Computed values

Task: estimate the PBEsol result for GaVO4 (Cmcm, orthorhombic).
Answer: formation energy -2.20 eV/atom

Q: What does PET-OMat-S (machine-learned potential) give for ZnCd5S2Te4 (P3m1, trigonal)?
A: The formation energy is -0.49 eV/atom.

Task: estimate the PBEsol result for OsGaO4 (P2_1/c, monoclinic).
Answer: formation energy -1.39 eV/atom

Task: estimate the PET-OMat-S (machine-learned potential) result for SrCrFeP2 (I-4m2).
Answer: formation energy -0.74 eV/atom

Task: estimate the LAK result for Pt3S2Se2Te2 (P3m1, trigonal) (remark: doubtful: it includes the strain energy of another functional's geometry).
Answer: formation energy -0.35 eV/atom

Task: estimate the r2SCAN-L result for Nb5Ta (P-62m, hexagonal).
Answer: formation energy 0.29 eV/atom

Task: estimate the HSE06 result for CaPdSn6 (P4/mmm, tetragonal) (remark: doubtful: it includes the strain energy of another functional's geometry).
Answer: formation energy -0.21 eV/atom

Task: estimate the OFR2 result for PtCu3 (Pmm2, orthorhombic).
Answer: formation energy -0.09 eV/atom
In the lab, PtCu3 (Pm-3m) shows a formation enthalpy of -43.2 kJ/mol.

Task: estimate the r2SCAN+rVV10 result for TiHf5NiPt (Pmm2) (remark: doubtful: it includes the strain energy of another functional's geometry).
Answer: formation energy -0.29 eV/atom

Task: estimate the r2SCAN+rVV10 result for a two-dimensional crystal of Re2S2SeTe (remark: doubtful: it includes the strain energy of another functional's geometry).
Answer: formation energy -0.24 eV/atom

Q: What does r²SCAN give for Sn5C3Si2 (Imm2, orthorhombic)?
A: The formation energy is 0.95 eV/atom.

Q: What does PBEsol give for HgAl2Te4 (P-42m, tetragonal)?
A: The formation energy is -0.33 eV/atom.

Q: What does rVV10 give for C10H8N2Se2 (P2_1/c, monoclinic)?
A: The formation energy is -0.01 eV/atom.

Q: What does optB88-vdW give for Ba7Bi3S2 (I4/mmm, tetragonal) (remark: doubtful: it includes the strain energy of another functional's geometry)?
A: The formation energy is -1.40 eV/atom.

Q: What does PBEsol give for Sb3As5O14 (P-1, triclinic)?
A: The formation energy is -1.27 eV/atom.

Q: What does RPA@r2SCAN give for As2S2Se (R-3m, rhombohedral)?
A: The formation energy is -0.09 eV/atom.

Q: What does r²SCAN give for PbCd3S3Se (R3m)?
A: The formation energy is -0.68 eV/atom.

Task: estimate the PBEsol result for BaSrMgGa2Bi4 (Cm, monoclinic).
Answer: formation energy -0.50 eV/atom

Q: What does MACE-MPA-0 (machine-learned potential) give for CrIrPd6 (P4/mmm, tetragonal)?
A: The formation energy is 0.06 eV/atom.

Q: What does vdW-DF-cx give for WNb (Cmmm, orthorhombic)?
A: The formation energy is -0.06 eV/atom.

Task: estimate the LAK result for AgIn2Br7 (R-3m) (remark: doubtful: it includes the strain energy of another functional's geometry).
Answer: formation energy -0.78 eV/atom

Q: What does PBEsol give for ReHfSe4 (Cmmm)?
A: The formation energy is -0.47 eV/atom.

Q: What does MACE-MPA-0 (machine-learned potential) give for Ti2ScN (P6_3/mmc, hexagonal)?
A: The formation energy is -0.93 eV/atom.

Task: estimate the PBEsol result for Y2ScInAs4 (I-4m2, tetragonal).
Answer: formation energy -1.05 eV/atom